According to r2SCAN, TiPd<sub>8</sub>Cu<sub>2</sub> (C2/m, No. 12) has a mean atomic volume of 14.3 Å³/atom.
According to r2SCAN, Ag<sub>9</sub>Ge<sub>2</sub>O<sub>8</sub>I (C2/m, No. 12) has a mean atomic volume of 16.6 Å³/atom.
According to r2SCAN, Ba<sub>5</sub>Ag<sub>2</sub>Zn (I4/mcm, No. 140) has a mean atomic volume of 41.5 Å³/atom.
At the r2SCAN level, HfTaPd<sub>6</sub> (P6<sub>3</sub>/mmc, No. 194) shows a mean atomic volume of 15.5 Å³/atom.
According to r2SCAN, V<sub>5</sub>Ru<sub>4</sub>Rh (P4/mmm, No. 123) has a mean atomic volume of 13.5 Å³/atom.
At the r2SCAN level, PdPt2Cu6 (R-3m) shows a mean atomic volume of 12.9 Å³/atom.
At the r2SCAN level, LiNbO3 (Pnma) shows a mean atomic volume of 10.5 Å³/atom. Measurements on LiNbO3 (R3c) find a volume of 10.62 Å³/atom (300 K, diffraction).
According to r2SCAN, Cs2SrMgF6 (P4/mmm) has a mean atomic volume of 18.3 Å³/atom.